DFT (r2SCAN) gives the (105) surface of SmTc2Si2 (space group I4/mmm) a work function of 3.75 eV. DFT (r2SCAN) gives the (2 4 1) facet of Fe7Al (space group C2/m, monoclinic) a work function of 3.78 eV. r²SCAN+rVV10 gives In2CrTe4 (space group P-3m1) a formation energy of -0.40 eV per atom. r²SCAN+rVV10 gives Cu4OI2 (space group I-42m, tetragonal) a volume of 21.9 Å³ per atom. DFT-PBEsol predicts that TiMo4Fe3 (space group R-3m, rhombohedral) has a bulk modulus of 236 GPa. DFT (r2SCAN) predicts that CoRu2 (space group P-3m1, trigonal) (remark: the magnetic order is undecided) has a largest atomic moment of 2.00 μB, a magnetisation of 0.55 T, a size of the spin polarisation at Fermi level of 34 % and a lead of parallel spins over the best other order of 0.0 meV per magnetic atom. DFT (r2SCAN) gives FeNi2Au (space group P-1, triclinic) a formation energy of -0.05 eV per atom. DFT (r2SCAN) gives the (1 0 0) facet of Na2Se2O7 (space group Fdd2, orthorhombic) a surface energy of 0.24 J/m². hybrid DFT (HSE06) predicts that schafarzikite-type CoSb2O4 has a computed band gap of 2.78 eV. DFT (r2SCAN) predicts that CoPd2Pt (space group P-6m2, hexagonal) has a density of 13.63 g/cm³, a cohesive energy of 4.65 eV/atom and a states at Fermi level of 0.964 per eV per atom. r²SCAN+U gives Cu3Co3O8 (space group C2/m, monoclinic) a formation energy of -0.97 eV per atom. hybrid DFT (HSE06) gives Cs3CoFe3O8 (space group Cc, monoclinic) a largest atomic moment of 3.70 μB, a magnetisation of 0.00 T and a lead of parallel spins over the best other order of -484 meV per magnetic atom. an optimally tuned hybrid with spin-orbit coupling gives Ba3Zr2S7 (space group P42/mnm, tetragonal) a computed band gap of 1.92 eV. Experiment gives it a band gap of 1.28 eV (single crystal, 295 K, photoluminescence peak). r²SCAN+rVV10 gives Cu2Pd3Te4 (space group R-3m, rhombohedral) a net magnetic moment of 0.00 μB per atom. rev-vdW-DF2 predicts that Sb2Te2S (space group R-3m, rhombohedral) has a net magnetic moment of 0.00 μB per atom. DFT (r2SCAN) predicts that V3BN4 (space group P63mc) has a volume of 8.0 Å³ per atom. DFT (r2SCAN) gives Lu4O5 (space group P-1, triclinic) a density of 9.29 g/cm³, an energy above competing phases of 62 meV/atom and a cohesive energy of 7.01 eV/atom. DFT (r2SCAN) gives Cu2Be2GeO5 (space group Cc) a volume of 10.2 Å³ per atom. r²SCAN+rVV10 predicts that Zn3SnSe5 (space group P3m1, trigonal) has a volume of 23.7 Å³ per atom. DFT (r2SCAN) gives Sc2GaB2 (space group C2/m, monoclinic) a net magnetic moment of 0.00 μB per atom. r²SCAN+rVV10 predicts that LiSrCuSnSe4 (space group I-4, tetragonal) has a computed band gap of 0.98 eV. DFT (r2SCAN) predicts that BaMo2O6 (space group P-1, triclinic) (no spin) has a computed band gap of 0.00 eV. DFT (r2SCAN) gives SnGe5Si (space group I-4, tetragonal) a net magnetic moment of 0.00 μB per atom. DFT (r2SCAN) predicts that ErMo3 (space group P4/n) (remark: 4f levels left out) has a computed band gap of 0.00 eV. DFT (r2SCAN) predicts that Co6NiPd (space group Fm-3m, cubic) has a largest atomic moment of 2.04 μB, a magnetisation of 1.59 T, a size of the spin polarisation at Fermi level of 65 % and a lead of parallel spins over the best other order of 172 meV per magnetic atom. r²SCAN+rVV10 gives CrVTe4 (space group Pnma, orthorhombic) a computed band gap of 0.00 eV. r²SCAN+DMFT at 600 K with a fixed double counting gives Sr3Lu2Fe2Nb2As2N6S (space group I4/mmm, tetragonal) (double counting: fixed, bands: r2scan, kelvin: 600) a magnetic ions' share of the states at the poorer edge of the gap by DMFT, taken as 0 if there is no gap or a wide band sets it of 0.00 %. DFT (r2SCAN) gives ScZr3N5 (space group R3) (no spin) a formation energy of -1.69 eV per atom. r²SCAN+rVV10 gives PtVSbS6 (space group P2/m, monoclinic) a formation energy of -0.58 eV per atom. DFT (r2SCAN) gives the (0 0 1) facet of Rh2O3 (space group Immm, orthorhombic) a work function of 5.73 eV. r²SCAN+rVV10 predicts that Pd2Ir2S5 (space group Pc, monoclinic) has a density of 8.30 g/cm³, an energy above competing phases of 62 meV/atom, a cohesive energy of 4.82 eV/atom and a states at Fermi level of 0.12 per eV per atom. DFT (r2SCAN) gives BaAu3GaS4 (space group P212121) a volume of 25.8 Å³ per atom.